{"compound": "HfZr3Ti3Ga", "space_group": "P3m1", "method": "DFT (PBEsol)", "E_form [eV/atom]": -0.07}
{"compound": "2H-MoS₂", "space_group": "P6₃/mmc, hexagonal", "system": "at 2 GPa", "method": "HSE06 hybrid DFT", "computed min. direct gap [eV]": 2.154}
{"compound": "MnCo₄Pd₄", "space_group": "I4/mmm, tetragonal", "method": "r2SCAN meta-GGA", "remark": "without LO-TO splitting", "highest optical phonon frequency at Γ [cm⁻¹]": 272}
{"compound": "PtCo3Al4", "space_group": "P4/mmm", "system": "-0.75% uniaxial strain along [110]", "method": "r2SCAN meta-GGA", "strain averaged over the two transverse directions [%]": 0.218}
{"compound": "Fe₅Ni₇", "space_group": "C2/m, monoclinic", "method": "PET-OMat-S (machine-learned potential)", "E_form [eV/atom]": -0.04}
{"compound": "NbTaGe", "space_group": "I4/mmm, tetragonal", "method": "HSE12s", "DOS within ~0.2 eV of E_F [states/eV per atom]": 0.441, "G_H [GPa]": 63.80, "Hill Young's modulus E_H [GPa]": 172.4, "elastic stiffness coefficient c11 [GPa]": 226.3, "elastic stiffness coefficient c12 [GPa]": 193.5, "elastic stiffness coefficient c13 [GPa]": 129.5}
{"compound": "Ti₂VRuN₄", "space_group": "P-6m2, hexagonal", "method": "r2SCAN meta-GGA", "E_form [eV/atom]": -0.96}
{"compound": "In₂Te₂ClBr", "space_group": "Cm, monoclinic", "method": "rVV10", "atomic volume [Å3/atom]": 34.8}
{"compound": "Ba2SrI6", "space_group": "P-62m", "system": "+0.8% uniaxial strain along [11-20]", "method": "r2SCAN meta-GGA", "atomic volume [Å3/atom]": 41.1}
{"compound": "Ca5Au2", "space_group": "C2/c", "system": "-3.6% uniaxial strain along [010], other dimensions held", "method": "r2SCAN meta-GGA", "average nearest-neighbor distance [Å]": 2.993, "distance from gold to the closest atom in its first coordination shell [Å]": 2.965, "longest Au bond length in the first coordination shell [Å]": 3.620}
{"compound": "Hf₂ZrTiO₈", "space_group": "C2/m, monoclinic", "system": "+0.5% biaxial strain in the (001) plane", "method": "GW (G₀W₀@HSE06)", "computed band gap [eV]": 4.67}
{"compound": "Rh₂FeSe₆", "space_group": "C2/m, monoclinic", "method": "DFT (PBEsol)", "atomic volume [Å3/atom]": 17.9}
{"compound": "Pt₅SnSb", "space_group": "P4/mmm, tetragonal", "system": "at 6 GPa", "method": "HSE06 hybrid DFT", "computed band gap [eV]": 0.00}
{"compound": "HfZr₃GeO₁₀", "space_group": "R3m, rhombohedral", "method": "r2SCAN meta-GGA", "direction-averaged hole mass m_h (harmonic mean) [m0]": 1.517}
{"compound": "Ir₂Ni₂Ge₃Si", "space_group": "Pm, monoclinic", "method": "PET-OMat-S (machine-learned potential)", "remark": "without LO-TO splitting", "highest optical phonon frequency at Γ [cm⁻¹]": 353}
{"compound": "MoRu₁₂", "space_group": "Im-3, cubic", "method": "HSE06 hybrid DFT", "computed band gap [eV]": 0.00}
{"compound": "RuAl2", "space_group": "Pnma", "method": "r2SCAN meta-GGA", "E_form [eV/atom]": -0.68}
{"compound": "C₄H₆S₂", "space_group": "P2₁/c, monoclinic", "method": "DFT-LDA", "computed band gap [eV]": 1.58}
{"compound": "CsKInBi", "space_group": "R3m, rhombohedral", "system": "at 0.5 GPa", "method": "DFT (PBEsol)", "average electron effective mass [m0]": 0.43}
{"compound": "Ni₅Al₆", "space_group": "Immm, orthorhombic", "method": "DFT (PBEsol)", "bulk modulus K [GPa]": 155}
{"compound": "AgCoF₄", "space_group": "Cmmm, orthorhombic", "method": "HSE06 hybrid DFT", "total magnetic moment per atom [μ_B/atom]": 0.00}
{"compound": "Rb2TiClBr5", "space_group": "I4mm", "system": "on the lattice of Rb2ZrClBr5", "method": "HSE06 hybrid DFT", "average nearest-neighbor distance [Å]": 2.762, "Ti-site bond length averaged over the 6 nearest neighbours [Å]": 2.483}
{"compound": "Cs₂IrCl₂Br₄", "space_group": "I4/mmm, tetragonal", "method": "DFT (PBEsol)", "total magnetic moment per atom [μ_B/atom]": 0.11}
{"compound": "CaFe5", "space_group": "P6/mmm", "method": "BEEF-vdW", "DOS within ~0.2 eV of E_F [states/eV per atom]": 1.081, "spin polarization P close to the Fermi level [%]": -35.46, "largest on-site spin moment [μB]": 2.428}
{"compound": "UFeGa5", "space_group": "P4/mmm", "method": "DFT (PBEsol)", "DOS within ~0.4 eV of E_F [states/eV per atom]": 0.937, "largest on-site spin moment [μB]": 1.477}
{"compound": "Ba3SrNi2As2O12", "space_group": "P-4m2", "method": "PBEsol+DMFT", "maximum dynamically screened moment of a d shell in the paramagnetic state [μB]": 0.710, "largest instantaneous d-shell magnetic moment [μB]": 1.426, "quasiparticle mass enhancement": 2.530}
{"compound": "Zr2N2Te", "space_group": "P-3m1", "method": "BLYP", "DOS within ~0.2 eV of E_F [states/eV per atom]": 0.133}
{"compound": "HfVBr6", "space_group": "P-31m", "system": "spins up-up-down", "method": "r2SCAN+D3(BJ)", "total magnetic moment per atom [μ_B/atom]": 0.12}
{"compound": "Li₂WF₆", "space_group": "P-31c, trigonal", "method": "PET-MAD-S 1.6 (machine-learned potential)", "E_form [eV/atom]": -2.76}
{"compound": "scheelite-type NaO4I", "space_group": "I41/a", "system": "-0.5% biaxial strain in the (001) plane", "method": "PET-OMAD-S (machine-learned potential)", "atomic volume [Å3/atom]": 14.4, "expt.": "unstrained NaO4I (I41/a): volume = 14.18 Å³/atom (diffraction)"}
{"compound": "HfTi3C2Se2", "space_group": "P3m1", "method": "WC", "computed band gap [eV]": 0.00}
{"compound": "SnGeSSe", "space_group": "Pmmn", "method": "PET-OMat-S (machine-learned potential)", "lowest optical-branch frequency at the BZ center (negative for an imaginary mode) [cm⁻¹]": -73.90}